Simulation summary

| Compound | Space group | Method | Remark | Result | measured |
|---|---|---|---|---|---|
| wolframite-type MgMoO4 | - | LDA | - | mean electronic relative permittivity 4.819; long-wavelength refractive index (mean over directions) 2.195 | MgMoO4 (C2/m): refractive index 1.84 (powder, at 589 nm, greatest principal value, grain immersion in white light) |
| HgZnCd2S4 | Amm2 | PBEsol | doubtful | mean electronic relative permittivity 7.762; long-wavelength refractive index (mean over directions) 2.786 | - |
| tetragonal ZrGeO4 | P4/nbm, #125 | PBEsol | - | mean electronic relative permittivity 5.130; long-wavelength refractive index (mean over directions) 2.265; birefringence (extraordinary less ordinary index) 0.009 | - |
| CaZnCl4 | I41/a | PBEsol | - | mean electronic relative permittivity 3.473; long-wavelength refractive index (mean over directions) 1.864; birefringence (extraordinary less ordinary index) -0.036 | - |
| Li3PS2O2 | Fmm2 | PBEsol | - | mean electronic relative permittivity 3.700; long-wavelength refractive index (mean over directions) 1.924 | - |
| orthorhombic SrAu2SnS4 (strontium gold tin sulfide) | I222, #23 | PBEsol | doubtful | mean electronic relative permittivity 7.458; long-wavelength refractive index (mean over directions) 2.731 | - |
| ThTi2O6 | C2/m | PBEsol | - | mean electronic relative permittivity 5.538; long-wavelength refractive index (mean over directions) 2.353 | - |
| MgAl2SeS3 | Cm | PBEsol | - | mean electronic relative permittivity 4.956; long-wavelength refractive index (mean over directions) 2.226 | - |
| Sr2MgSb2 | Cmc21 | PBEsol | doubtful | mean electronic relative permittivity 10.23; long-wavelength refractive index (mean over directions) 3.199 | - |
| rhombohedral Mg3ZnGe2O8 | R-3m, #166 | PBEsol | - | mean electronic relative permittivity 3.683; long-wavelength refractive index (mean over directions) 1.919; birefringence (extraordinary less ordinary index) -0.041 | - |
| monoclinic SnSi3Se8 | C2, #5 | PBEsol | - | mean electronic relative permittivity 7.238; long-wavelength refractive index (mean over directions) 2.690 | - |
| Zn12Si5GeO24 | P1 | r2SCAN | - | mean electronic relative permittivity 3.022; long-wavelength refractive index (mean over directions) 1.738 | - |
| rhombohedral Na2PbGeCl6 | R3, #146 | PBEsol | doubtful | mean electronic relative permittivity 3.917; long-wavelength refractive index (mean over directions) 1.979 | - |
| rhombohedral Zn4SiGe3O12 | R3, #146 | PBEsol | - | mean electronic relative permittivity 4.621; long-wavelength refractive index (mean over directions) 2.150; birefringence (extraordinary less ordinary index) -0.023 | - |
| B8P6SbAs | Amm2 | HLE16 | - | mean electronic relative permittivity 8.944; long-wavelength refractive index (mean over directions) 2.991 | - |
| BaPb2Br3I3 | P-6 | PBEsol | doubtful | mean electronic relative permittivity 6.820; long-wavelength refractive index (mean over directions) 2.611 | - |
| triclinic NbS2F2 | P-1, #2 | SG4 | - | mean electronic relative permittivity 4.504; long-wavelength refractive index (mean over directions) 2.122 | - |
| monoclinic AgC2O2 | P21/c, #14 | PBEsol | - | mean electronic relative permittivity 4.633; long-wavelength refractive index (mean over directions) 2.153 | - |
| tetragonal Mg2SeS | P4/mmm, #123 | PBEsol | - | mean electronic relative permittivity 6.020; long-wavelength refractive index (mean over directions) 2.454; birefringence (extraordinary less ordinary index) -0.005 | - |
| orthorhombic Ca4PdN2 (calcium palladium nitride) | Cmcm, #63 | PBEsol | doubtful | mean electronic relative permittivity 14.01; long-wavelength refractive index (mean over directions) 3.743 | - |
| monoclinic AgSbO2 | P21/m, #11 | PBEsol | - | mean electronic relative permittivity 5.930; long-wavelength refractive index (mean over directions) 2.435 | - |
| rhombohedral Ga2AlB5N8 | R3m, #160 | PBEsol | - | mean electronic relative permittivity 5.178; long-wavelength refractive index (mean over directions) 2.276 | - |
| rhombohedral SnZrO3 (tin zirconium oxide) | R-3, #148 | LDA | - | mean electronic relative permittivity 4.993; long-wavelength refractive index (mean over directions) 2.234; birefringence (extraordinary less ordinary index) -0.185 | - |
| tetragonal Li4Sr4BiSb3 (lithium strontium bismuth antimonide) | I4mm, #107 | PBEsol | doubtful | mean electronic relative permittivity 11.09; long-wavelength refractive index (mean over directions) 3.330 | - |